Calculated properties

crystal & space group & case & theory & remark & result & measured \\
\hline
Hg2Zn4S5Se & R3m & +2% biaxial strain in the (0001) plane, other dimensions held & DFT-HSE06 & - & lowest zone-center optical phonon frequency (negative if imaginary) 24.53 cm^-1 & - \\
Mg$_3$STe$_2$ & Imm2, no. 44 & - & DFT-r2SCAN & without LO-TO splitting & top zone-centre optical mode 326 cm^-1 & - \\
CaCdAsH & P6$_3$mc, no. 186 & - & DFT-PBEsol & - & K$_0$ 51 GPa & - \\
Cu$_3$Co & R$\bar{3}$m, no. 166 & - & PET-OMat-S (machine-learned potential) & - & volume per atom 11.6 A^3/atom & - \\
ZnIn$_4$P$_4$Se & R3m, no. 160 & - & DFT-PBEsol & - & electron band mass 0.05 m₀ & - \\
CdHg2BeS4 & Cm & - & DFT-r2SCAN & - & heat of formation -0.57 eV/atom & - \\
Au$_2$Sn$_3$In & P$\bar{6}$m2, no. 187 & - & DFT-r2SCAN & - & volume per atom 24.5 A^3/atom & - \\
ScPOTeSe$_2$ & P1, no. 1 & with the lattice vectors of AlPOTeSe$_2$ & DFT-PBEsol & without LO-TO splitting & top zone-centre optical mode 884 cm^-1 & - \\
Sc2InAl2N5 & C2/m & - & SCAN+rVV10 & - & volume per atom 10.4 A^3/atom & - \\
Nb$_2$PtPd$_3$ & Pmm2, no. 25 & - & PET-OMAD-S (machine-learned potential) & - & heat of formation -0.54 eV/atom & - \\
Mo$_3$Rh$_2$Pt & P3m1, no. 156 & - & MS2 & - & heat of formation -0.01 eV/atom & - \\
TiFeCuIn & F$\bar{4}$3m, no. 216 & - & DFT-PBEsol & not the ground state; without LO-TO splitting & top zone-centre optical mode 235 cm^-1 & - \\
ZrTiN$_2$O & C2/m, no. 12 & - & DFT-PBEsol & - & heat of formation -2.12 eV/atom & - \\
K2SCl6 & Fm-3m & - & DFT-PBEsol & - & lowest zone-center optical phonon frequency (negative if imaginary) 12.03 cm^-1; mean electronic dielectric constant ε$_∞$ 3.877; mean long-wavelength refractive index 1.969; birefringence n$_∥$ − n$_⊥$ relative to the optic axis 0.000 & - \\
silver aluminum telluride (AgAlTe$_2$) & R$\bar{3}$m, no. 166 & with the lattice vectors of InAlTe$_2$ & TASK & - & DOS within ~0.2 eV of E$_F$ 0.130 states/eV per atom & - \\
CaLaIr$_2$ & Fm$\bar{3}$m, no. 225 & - & WC & - & volume per atom 20.8 A^3/atom & - \\
InGaAlBSb$_4$ & I$\bar{4}$, no. 82 & - & DFT-r2SCAN & - & mass density 5.386 g/cc; mean nearest-neighbor separation 2.475 Å; lattice parameter a 6.039 Å; cell length c 11.99 Å; average distance from the Sb site to its first coordination shell 2.330 Å & - \\
SnSi2Ge3 & Cm & -2% biaxial strain in the (001) plane & DFT-PBEsol & - & volume per atom 22.8 A^3/atom & - \\
LaAu$_2$Si$_2$ & I4/mmm, no. 139 & - & DFT-PBEsol & - & intrinsic resistivity at 300 K 21.9 micro-ohm cm & - \\
Cs2Bi2O5 & P1 & - & MACE-MPA-0 (machine-learned potential) & - & heat of formation -1.37 eV/atom & - \\
germanium disulfide (GeS$_2$) & I$\bar{4}$2d, no. 122 & +2.4% strain along the [110] axis, no transverse cell relaxation & DFT-r2SCAN & - & E$_{strain}$ 1.152 meV atom⁻¹; axial stress under uniaxial loading (tensile positive) 0.798 GPa & - \\
Ta$_2$Co$_3$Cu & R$\bar{3}$m, no. 166 & [0001], [1$\bar{1}$00] shear strain component = +4.5% & DFT-r2SCAN & - & mean nearest-neighbor separation 2.465 Å; smallest first-neighbour distance of cobalt 2.302 Å; maximum first-shell bond length around cobalt 2.392 Å & - \\
Ti$_3$Pt$_3$Ge$_2$C & I$\bar{4}$m2, no. 119 & - & DFT-PBEsol & - & calculated E$_g$ 0.73 eV & - \\
Y$_2$In$_2$S & R$\bar{3}$m, no. 166 & biaxially strained by +2% in the (0001) plane & HSE12s+SOC & - & volume per atom 27.2 A^3/atom & - \\
Ca$_{2}$LaO$_{6}$Ru & #2 & - & DFT-HSE06 & not the ground state & lowest zone-center optical phonon frequency (negative if imaginary) 83.07 cm^-1 & - \\
MgSc2Cd & P4/mmm & on the lattice of MgSc2In & DFT (LDA) & - & DOS within ~0.2 eV of E$_F$ 1.129 states/eV per atom; average band velocity magnitude at E$_F$ 2.897 10⁵ m/s & - \\
alpha-quartz GeO2 & P3121 & -0.8% uniaxial strain along [1-100] & DFT-HSE06 & - & calculated E$_g$ 5.48 eV & unstrained GeO2 (hexagonal, quartz type, P3121): band gap 6.6 eV \\
LaGeAl & P63/mmc & - & DFT-PBEsol & - & phonon resistivity ρ$_{ph}$ perpendicular to c at room temperature 32.83 micro-ohm cm; ρ$_{ph}$(300 K) along c 57.20 micro-ohm cm; electron-phonon mass enhancement parameter λ 0.193; electronic MFP λ$_e$ (T = 300 K) 11.47 nm & LaGeAl (body-centred tetragonal, LaPtSi type, I41md): resistivity 68 μΩ cm (single crystal, 300 K) \\
FrAlTe$_2$ & P6$_3$/mmc, no. 194 & - & mBEEF & - & heat of formation -0.70 eV/atom & - \\
ordered Cd$_{0.25}$Zn$_{0.75}$Se & P$\bar{4}$m2, no. 115 & (110) plane strained biaxially by +1.5%, remaining dimensions unchanged & DFT-r2SCAN & - & lowest zone-center optical phonon frequency (negative if imaginary) 46.52 cm^-1 & - \\
SnPb$_3$Se$_2$Te$_2$ & R3m, no. 160 & - & rVV10 & doubtful & harmonic average of the effective mass of holes over crystal directions 0.112 m₀ & - \\
ordered GaP$_{0.25}$As$_{0.25}$Sb$_{0.5}$ & Amm2, no. 38 & - & DFT-HSE06 & - & electron band mass 0.07 m₀ & - \\